Benchmark for K2Mg(CO3)2 (R-3m)

Lattice constant a. Calculations give 5.152 Å with PBEsol, 5.18 Å with vdW-DF-cx, 5.152 Å with PBE0, 5.085 Å with LDA, 5.178 Å with optB86b-vdW, 5.264 Å with revPBE, 5.131 Å with SCAN, 5.206 Å with PBE, 5.185 Å with rVV10, 5.153 Å with HSE06, 5.201 Å with revPBE+D3, 5.144 Å with r²SCAN+D4, 5.154 Å with r2SCAN and 5.139 Å with r²SCANh. In the lab it is 5.154 Å (single crystal, synchrotron single-crystal XRD) and 5.155 Å (298 K, synchrotron powder XRD).